Computed values

With HSE06@PBE, we obtain for MoO₃-II [P2₁/m, monoclinic] (+1% strain along the [010] axis, no transverse cell relaxation) a computed min. direct gap of 4.216 eV. Experiment gives MoO3 (orthorhombic alpha-MoO3, Pnma) a smallest direct gap of 3.2 eV (nanostructure, diffuse reflectance spectroscopy).

With PW91, we obtain for NbTaHfC₃ [P-3m1, trigonal] (0% unlike-species pairs, P-3m1 ordering) an electronic density of states near the Fermi level (within about 0.4 eV) of 0.282 states/eV per atom.

Calculations on FeNbSb [F-43m, cubic] with DFT-PBEsol yield a ΔEf of -0.42 eV atom⁻¹.

Calculations on Y₂GeSiO₇ [Cm, monoclinic] (+1.5% equibiaxial strain in (010)) with DFT-PBE yield an atomic volume of 14.1 Å3/atom.

Calculations on HfSi₂O₆ [C2, monoclinic] with DFT-HSE06 yield a computed min. direct gap of 6.961 eV.

Calculations on SnCSi₆ [P-42m, tetragonal] with SevenNet-l3i5 (machine-learned potential) yield a bulk modulus K of 92 GPa.

With PET-MAD-S 1.6 (machine-learned potential), we obtain for ordered Ba₀.₅Sr₀.₅Ga₄ [C2/m, monoclinic] a bulk modulus K of 50 GPa.

Calculations on a sheet of SnS2 with DFT-r2SCAN yield a valence band maximum below the vacuum level of 6.69 eV.

With DFT-PBEsol, we obtain for AlAs (+1.5% equibiaxial strain in (001)) an atomic volume of 23.2 Å3/atom. In the lab, unstrained AlAs (F-43m) shows a volume of 22.67 Å³/atom (diffraction).

Calculations on WTi₃Si₄ [Pmmm, orthorhombic] with r2SCAN+rVV10 yield an electronic density of states near the Fermi level (within about 0.2 eV) of 0.524 states/eV per atom.

With revPBE, we obtain for VTi₂TaSi₄ [Pmmm, orthorhombic] an electronic density of states near the Fermi level (within about 0.2 eV) of 0.543 states/eV per atom.

Calculations on CoPt2Si6 [P-3m1] with DFT-PBEsol (remark: doubtful) yield a cell parameter along the c axis of 9.859 Å.